{"compound": "NiTeO4", "space_group": "P21/c", "system": "F substituting for O (next to 2 Ni and 1 Te), on 1 of 24 sublattice sites", "method": "r2SCAN", "cell length a [angstrom]": 5.557, "b lattice parameter [angstrom]": 4.674, "cell length c [angstrom]": 5.595, "mean dopant-site bond length (CN = 3) [angstrom]": 2.103, "per-atom volume change ΔV/V_0 [%]": 1.490}
{"compound": "PbCd3SeTe3", "space_group": "Pmm2", "method": "HSE06", "cell length a [angstrom]": 4.715, "b lattice parameter [angstrom]": 9.253, "cell length c [angstrom]": 6.702}
{"compound": "Nb7Mo", "space_group": "I4/mmm", "method": "r2SCAN", "cell length a [angstrom]": 4.630, "cell length c [angstrom]": 13.16}
{"compound": "Co5Te6", "system": "film, in (10-11) orientation,, slab thickness of about 11 Å", "method": "PBEsol", "cell length a [angstrom]": 6.465, "b lattice parameter [angstrom]": 6.465, "average nearest-neighbor distance [angstrom]": 2.452, "thickness between the outermost atoms [angstrom]": 9.609}
{"compound": "Ti2Te", "space_group": "I4/mmm", "method": "r2SCAN", "cell length a [angstrom]": 3.536, "cell length c [angstrom]": 8.754, "mass density [g/cc]": 6.777, "average nearest-neighbor distance [angstrom]": 2.889, "shortest interatomic distance [angstrom]": 2.884}
{"compound": "FeIr3", "space_group": "Pm-3m", "system": "Co substituting for Fe, on 1 of 8 sublattice sites", "method": "r2SCAN", "cell length a [angstrom]": 3.810, "mean dopant-site bond length (CN = 12) [angstrom]": 2.682, "per-atom volume change ΔV/V_0 [%]": -0.123}
{"compound": "wolframite nickel tungstate", "method": "PBEsol", "remark": "not the ground state", "cell length a [angstrom]": 4.530, "b lattice parameter [angstrom]": 5.624, "cell length c [angstrom]": 4.893, "experimental value": "a = 4.599, c = 4.907 Å (monoclinic wolframite, diffraction, on the paper's own axes)"}
{"compound": "A15 V3Ge", "space_group": "Pm-3n", "system": "In substituting for V, 1 in 24", "method": "r2SCAN", "cell length a [angstrom]": 4.766, "mean dopant-site bond length (CN = 14) [angstrom]": 2.856, "per-atom volume change ΔV/V_0 [%]": 1.889}
{"compound": "In2GaTeSe2", "space_group": "P3m1", "system": "Si substituting for Ga (next to 1 In and 3 Se), 25% Si doping", "method": "r2SCAN+D3(BJ)", "cell length a [angstrom]": 4.060, "cell length c [angstrom]": 25.11, "mean dopant-site bond length (CN = 4) [angstrom]": 2.504, "per-atom volume change ΔV/V_0 [%]": 0.341}
{"compound": "triiron silicide (Fe3Si)", "space_group": "Fm-3m", "system": "Na substituting for Fe (next to 4 Fe and 4 Si), on 1 of 24 sublattice sites", "method": "r2SCAN", "cell length a [angstrom]": 5.682, "mean dopant-site bond length (CN = 8) [angstrom]": 2.589, "per-atom volume change ΔV/V_0 [%]": 3.282}
{"compound": "Cs4FeO3", "space_group": "P-1", "system": "Ga substituting for Fe, on 1 of 4 sublattice sites", "method": "HSE06", "cell length a [angstrom]": 7.073, "b lattice parameter [angstrom]": 7.194, "cell length c [angstrom]": 10.17, "mean dopant-site bond length (CN = 3) [angstrom]": 1.850, "per-atom volume change ΔV/V_0 [%]": 1.268}
{"compound": "SnGeSi4", "space_group": "I-4m2", "method": "r2SCAN", "cell length a [angstrom]": 3.995, "cell length c [angstrom]": 17.08}
{"compound": "ilmenite-type ZnTiO3", "space_group": "R-3", "system": "Rh substituting for Ti, 1 in 8", "method": "r2SCAN", "cell length a [angstrom]": 5.086, "cell length c [angstrom]": 13.91, "mean dopant-site bond length (CN = 6) [angstrom]": 2.009, "per-atom volume change ΔV/V_0 [%]": 0.294}
{"compound": "3R-molybdenum disulfide", "method": "r2SCAN+D3(BJ)", "cell length a [angstrom]": 3.171, "cell length c [angstrom]": 18.44, "experimental value": "a = 3.16, c = 18.45 Å (molybdenite-3R)"}
{"compound": "Co6Pd", "space_group": "R-3m", "method": "r2SCAN", "cell length a [angstrom]": 2.545, "cell length c [angstrom]": 43.13}
{"compound": "Cr2Fe", "space_group": "Fmmm", "method": "PBEsol", "cell length a [angstrom]": 2.850, "b lattice parameter [angstrom]": 3.896, "cell length c [angstrom]": 11.87, "mass density [g/cc]": 8.054, "average nearest-neighbor distance [angstrom]": 2.414, "average distance from Cr to its 8 nearest neighbors [angstrom]": 2.426}
{"compound": "Hf2Zn3", "system": "(001) film, about 8 Å thick", "method": "PBEsol", "cell length a [angstrom]": 3.152, "b lattice parameter [angstrom]": 25.54, "average nearest-neighbor distance [angstrom]": 2.628, "thickness between the outermost atoms [angstrom]": 6.614}
{"compound": "TiGeN2O", "space_group": "Cc", "method": "r2SCAN", "cell length a [angstrom]": 9.784, "b lattice parameter [angstrom]": 5.996, "cell length c [angstrom]": 5.242}
{"compound": "ilmenite-type LiNbO3", "space_group": "R-3", "system": "Fe substituting for Li, 1 in 8", "method": "r2SCAN", "cell length a [angstrom]": 5.213, "cell length c [angstrom]": 14.14, "mean dopant-site bond length (CN = 6) [angstrom]": 2.126, "per-atom volume change ΔV/V_0 [%]": -0.458}
{"compound": "TiAu2Cu", "space_group": "P4/mmm", "system": "Pt substituting for Au, on 1 of 16 sublattice sites", "method": "r2SCAN", "remark": "doubtful: the cells may differ in a second way, such as a distortion that only some of them made, so their differences needn't come from the stated change", "cell length a [angstrom]": 3.088, "cell length c [angstrom]": 6.568, "mean dopant-site bond length (CN = 13) [angstrom]": 2.836, "per-atom volume change ΔV/V_0 [%]": -0.248}
{"compound": "Cd5S2Se3", "space_group": "C2", "method": "HSE06", "cell length a [angstrom]": 13.49, "b lattice parameter [angstrom]": 6.040, "cell length c [angstrom]": 9.545}
{"compound": "InSc3O6", "space_group": "Cm", "method": "r2SCAN", "cell length a [angstrom]": 11.94, "b lattice parameter [angstrom]": 3.192, "cell length c [angstrom]": 6.813, "lattice parameter β (conventional cell) [deg]": 106.8}
{"compound": "Ca4MgAg5", "space_group": "P4/mmm", "system": "Sr substituting for Ca (8-fold site), on 1 of 16 sublattice sites", "method": "r2SCAN", "cell length a [angstrom]": 3.622, "cell length c [angstrom]": 18.19, "mean dopant-site bond length (CN = 8) [angstrom]": 3.310, "per-atom volume change ΔV/V_0 [%]": 0.932}
{"compound": "Mg2TaPt3", "space_group": "P4/mmm", "system": "Cd substituting for Mg, 1 in 8", "method": "r2SCAN", "cell length a [angstrom]": 2.899, "cell length c [angstrom]": 11.35, "mean dopant-site bond length (CN = 12) [angstrom]": 2.845, "per-atom volume change ΔV/V_0 [%]": 0.983}